At the hybrid DFT (HSE06) level, tungsten trioxide (WO3) in Pbcm, orthorhombic shows a lattice constant a of 3.906 Å, a lattice constant b of 7.657 Å, a lattice constant c of 7.423 Å, a density of 6.936 g/cm³, a mean distance to the nearest neighbour of 1.786 Å and a mean distance from W to its 6 nearest neighbours of 1.924 Å. When WO3 (P21/c) is measured, the density is 7.27 g/cm³ (X-ray density). According to DFT (r2SCAN), PbCd2S3 in Imm2 (+1.5% uniaxial strain along [001]) has a lattice constant a of 4.206 Å, a lattice constant b of 13.17 Å, a lattice constant c of 6.161 Å, a density of 5.139 g/cm³, a mean distance to the nearest neighbour of 2.589 Å and a shortest distance from S to its first shell of neighbours of 2.538 Å. According to DFT (r2SCAN), Cd2ZnSeTe2 in P3m1, trigonal has a lattice constant a of 4.428 Å, a lattice constant c of 10.88 Å, a density of 5.614 g/cm³ and a mean distance to the nearest neighbour of 2.644 Å. At the DFT (r2SCAN) level, GaAlB2N4 in Pm shows a lattice constant a of 4.622 Å, a lattice constant b of 2.828 Å, a lattice constant c of 5.038 Å, a density of 4.397 g/cm³, a mean distance to the nearest neighbour of 1.666 Å and a β of the conventional cell of 90.15 °. According to r²SCAN+D3(BJ), Sn2SSe3 in Pmn21, orthorhombic has a lattice constant a of 3.784 Å, a lattice constant b of 6.547 Å, a lattice constant c of 12.38 Å, a density of 5.486 g/cm³, a mean distance to the nearest neighbour of 2.649 Å and a mean distance from Sn to its 6 nearest neighbours of 2.676 Å. According to r²SCAN+D3(BJ), PtS2Cl6 in P-1, triclinic (at 4 GPa) has a lattice constant a of 4.771 Å, a lattice constant b of 5.609 Å, a lattice constant c of 7.642 Å, a density of 4.071 g/cm³, a mean distance to the nearest neighbour of 2.109 Å and a shortest distance from Pt to its first shell of neighbours of 2.248 Å. When PtS2Cl6 (P-1) is measured, a = 4.339, b = 6.821, c = 8.174 Å (on the paper's own axes). According to DFT (r2SCAN), HfIrCu in Cmcm, orthorhombic (+0.8% biaxial strain in the (010) plane) has a lattice constant a of 4.227 Å, a lattice constant b of 9.005 Å, a lattice constant c of 5.099 Å, a density of 14.86 g/cm³, a mean distance to the nearest neighbour of 2.628 Å and a shortest distance from Ir to its first shell of neighbours of 2.626 Å. According to DFT (r2SCAN), TaNbRh4Al6 in I4/mmm has a lattice constant a of 4.164 Å, a lattice constant c of 19.82 Å, a density of 8.188 g/cm³ and a mean distance to the nearest neighbour of 2.611 Å.